Calculations on NSi3Ta5 (P63/mcm) with r²SCAN, intrinsic part, bands filled at 300 K yield a r2SCAN spin Hall conductivity with spin polarization parallel to the spin current of 18 ħ/e S/cm and a r2SCAN SHC of -396 ħ/e S/cm.
With r2SCAN, we obtain for the (110) surface of TiRhSi (Pnma) a work function of 4.15 eV.
With r2SCAN, we obtain for the (0001) face of N2SnTi3 (P63/mmc) a work function of 4.91 eV.
Calculations on BiNbTi2 (P4/mmm) with phonons alone in PBEsol, at 300 K yield an electron λ_mfp(300 K) of 4.8 nm.
Calculations on B4Fe2Nb (Immm) with r2SCAN yield a largest atomic magnetic moment of 2.01 Bohr magnetons, a spontaneous magnetization of 0.00 T, a modulus of the electron spin polarization P(EF) of 0.00 % and an E(lowest non-FM order) − E(FM) of -53 meV per magnetic atom.
With HSE06, we obtain for AlCd2CuTe4 (I-4) (temperature: 300) a lattice thermal cond. κ_latt ∥ c (T = 300 K, HSE06, Boltzmann eq.) of 4.46 W/m·K.
Calculations on N2V3 (R-3c) with r²SCAN with the coupling to phonons yield a Sommerfeld constant γ from r2SCAN of 15.68 mJ/(mol K²).
Calculations on the (211) face of Mn7Pd9 (I4/mmm) with r2SCAN yield a surface energy per unit area of 1.81 J/m².
Calculations on Al3Ca3N5 (P-1) with r²SCAN+rVV10 yield a theoretical EP at the smallest direct gap of 0.00 eV.
Calculations on GdVO4 (I41/amd) with r2SCAN yield a V/N of 13.8 Å³ per atom. Measurements on it find a volume of 13.63 Å³/atom (diffraction).
Calculations on K2TeO3 (P-3) (gap: HSE06, wavelength: 589, thickness: 500) with r2SCAN yield a theoretical EP at the smallest direct gap of 0.75 eV.
With Boltzmann equation in r²SCAN+rVV10, with Zn's mass set to 112.4, we obtain for AgGaTe4Zn2 (Cm) (temperature: 300, grain: 20, mass of: Zn, mass: 112.4) a mean LTC at 300 K and 20 nm grain size from BTE calculations with the r2SCAN meta-GGA after changing one element's atomic mass of 0.91 W/m·K.
Calculations on Cs5Ga3Se7 (C2/m) with r²SCAN+rVV10 yield a V/N of 35.3 Å³ per atom. Experiment gives it a volume of 35.97 Å³/atom (diffraction).
Calculations on AgAsIn2S2 (Cm) with r²SCAN+rVV10 yield a formation energy per atom of -0.46 eV per atom.
With r2SCAN, we obtain for NiPdSi2 (P21/m) a bulk modulus of 173 GPa.
Calculations on Sb4Se3Te3 (Pmc21) with r²SCAN with independent particles and HSE06's gap, where absorption reaches 1 per μm (remark: by direct transitions alone, 0.32 eV above the indirect gap) yield a threshold energy hν for an absorption coefficient of 1 per micron of 1.25 eV.
Calculations on Ga2GeTe (I-42d) with r²SCAN+rVV10 yield a maximum acousto-optic figure of merit M2 for longitudinal waves of 88.70 10⁻¹⁵ s³/kg, a Brillouin figure (n⁷p²/ρv)_max of 2087.5 10⁻⁹ m² s/kg, a dn_avg/dP of -37.09 10⁻³ per GPa and a maximum stress-optic coefficient of 24.9 per TPa.
Calculations on NiTeO3 (nickel(II) tellurite) (Pnma) with Boltzmann equation in r²SCAN+U (remark: without scattering by spins) yield a ratio of κph along the most conductive direction to that along the least conductive (300 K, Boltzmann equation, r²SCAN+U) of 1.10, a lattice thermal conductivity along the least conductive direction at 300 K (BTE, r2SCAN+U) of 4.38 W/m·K and an average lattice thermal conductivity at 300 K (r2SCAN+U) of 4.50 W/m·K.
Calculations on L12 AgAu3 (Pm-3m) with r²SCAN+rVV10 yield a degree of current spin polarization (negative when minority-spin dominated) of 0.00 %, a vF (rms) of 13.40 10⁵ m/s, a ħω_p (minimum over directions) of 8.48 eV, a resistivity–mean free path product of 9.6 10⁻¹⁶ Ω m², a ρλ along the best axis of 9.6 10⁻¹⁶ Ω m² and a ρ × λ (worst-case axis) of 9.6 10⁻¹⁶ Ω m².
With r2SCAN, we obtain for La4O19Os6 (I23) a metric chroma (C*) of 13, a lightness in CIE L*a*b* colour space of 49, a CIELAB a* of 2, a b* of -13, an integrated solar absorptance A_sol of an optically flat surface of 76 % and a visible light transmission (VLT) at 10 nm film thickness of 83 %.
With strained cells' levels (r²SCAN, without spin-orbit coupling), we obtain for As3Ge3Rb (Pnma) a hole deformation potential of 1.8 eV.
Calculations on La2NiTiO6 (P21/c) with r²SCAN+U yield a magnetic moment of 0.00 μB/atom.
Calculations on MoTi2Tl (P4/mmm) with r2SCAN yield a shear modulus μ of 60 GPa and an E of 157 GPa.
With r²SCAN+rVV10, we obtain for BeTe (beryllium telluride) (F-43m) (temperature: 600) a highest principal lattice thermal conductivity (LTC) at 600 K from an r2SCAN phonon BTE calculation of 40.21 W/m·K, an isotopically pure average lattice thermal conductivity at 600 K (r2SCAN, BTE) of 52.70 W/m·K, a r2SCAN BTE 4ph share of heat-carrying phonon scattering at T = 600 K of 27.3 %, a r2SCAN BTE mean free path Λ50 at 50% thermal conductivity accumulation at 600 K of 86.8 nm, a lattice thermal conductivity κa at 600 K from r2SCAN BTE calculations of 40.21 W/m·K and a b-axis κl at T = 600 K obtained by solving the BTE with the r²SCAN functional of 40.21 W/m·K.